Ga2S3 (No. 8), +0.8% uniaxial strain along [001] by DFT (r2SCAN) -> average volume per atom 24 Å3/atom; vs measured: unstrained Ga2S3 (Cc): volume 21.34 Å³/atom (294 K, diffraction)
MgZrTe2 (P63/mmc) by DFT (LDA) -> average volume per atom 24 Å3/atom